Q: What does LDA (VWN) give for Ba3O2Se (P-3m1)?
A: The calculated band gap Eg is 1.36 eV.

Q: What does DFT-HSE06 give for Pb2HfTiO6 (P4mm)?
A: The calculated smallest valence-to-conduction band gap at the same k-point is 4.042 eV.

Q: What does DFT-PBE give for VNb2GeSi5 (I4mm)?
A: The mass density is 5.718 g/cm3, the average nearest-neighbor distance is 2.643 Å, the unit cell dimension a is 3.261 Å, the lattice parameter c is 24.56 Å and the ⟨d⟩ from the Nb site to its 10 NNs is 2.710 Å.

Task: estimate the rev-vdW-DF2 result for C (R-3m) (ε_biax = +0.8% in the (0001) plane).
Answer: E_strained − E_unstrained 4.158 meV/atom and average in-plane stress (tensile positive) 9.290 GPa

Task: estimate the Stillinger-Weber (force field) result for zinc-blende CdTe (F-43m) (+0.5% uniaxial strain along [001]).
Answer: E_strained − E_unstrained 0.087 meV/atom and σ (uniaxial, tension positive) 0.162 GPa

Task: estimate the rev-vdW-DF2 result for Zr2SeTe3 (P3m1) (ε_biax = +0.5% in the (0001) plane).
Answer: volume per atom 29.3 A^3/atom

Task: estimate the DFT-PBEsol result for a two-dimensional structure of PbS.
Answer: unit cell dimension a 4.168 Å, average nearest-neighbor distance 2.662 Å and separation of the outermost nuclei along the surface normal 2.805 Å

Q: What does CHGNet 0.3.0 (machine-learned potential) give for BN (F-43m) (+3% [111] uniaxial strain, lateral dimensions fixed) (remark: without LO-TO splitting)?
A: The top zone-centre optical mode is 757 cm-1.
In experiments on unstrained BN (F-43m), the highest zone-centre phonon is 1054 cm⁻¹.